We ran rev-vdW-DF2 on Bi3SbTe6 [Pm] and found that its calculated E$_{g}$ is 0.20 eV.
We ran HSE06 on the (10-10) surface of ScAlN2 [R-3m] (5.3 Å film) and found that its calculated E$_{g}$ is 1.21 eV.
When In$_{2}$Ga$_{3}$Sc$_{3}$N$_{8}$ [Pm] is calculated with HSE06, the calculated E$_{g}$ is 2.41 eV.
When Bi$_{2}$ScSbS$_{3}$Te$_{3}$ [Cm] is calculated with r2SCAN+rVV10, the calculated E$_{g}$ is 0.74 eV.
We ran RPBE on Sc$_{2}$GaAl$_{3}$N$_{6}$ [C2/m] and found that its calculated E$_{g}$ is 1.78 eV.
We ran PBE on Nb$_{3}$Au [Fm-3m] and found that its calculated E$_{g}$ is 0.00 eV. In experiments on Nb3Au (Pm-3n), the band gap is 0 eV (a metal, no gap).
When the (100) costibite CoSbS surface [Pmn2$_{1}$] (5.4 Å film) is calculated with PBEsol, the calculated E$_{g}$ is 0.00 eV. Measurements on bulk CoSbS (Pbca) find a band gap of 0.69 eV (thermal gap from high-temperature resistivity, Arrhenius fit of resistivity).
We ran PBE on Al$_{2}$GaPAs$_{2}$ [P1] and found that its calculated E$_{g}$ is 1.45 eV.